DFT results

* Cd2ZnSSe2 (Cm, no. 8), biaxially strained by -1% in the (100) plane: Stillinger-Weber (force field) atomic volume 24.6 Å^3/atom
* In3GaO6 (R-3, no. 148), R-3 configuration, 50% heteroatomic pairs: PBE crystal density 6.828 g cm⁻³, avg. NN distance r_NN 2.081 angstrom, a-axis lattice constant 5.446 angstrom, lattice parameter c 28.98 angstrom
* magnesium orthosilicate (I4/mmm, no. 139): PBE (remark: without LO-TO splitting) highest Γ-point phonon frequency 853 cm^-1 [measured: Mg2SiO4 (Fd-3m): highest zone-centre phonon = 834 cm⁻¹ (Raman)]
* MnCoGe (P63/mmc, no. 194), under biaxial strain of +2% in the (0001) plane, other dimensions fixed: PBEsol net magnetization 1.00 μB/atom [measured: unstrained MnCoGe (Ni2In type, P63/mmc): saturation moment per atom = 0.92 μB (approximate)]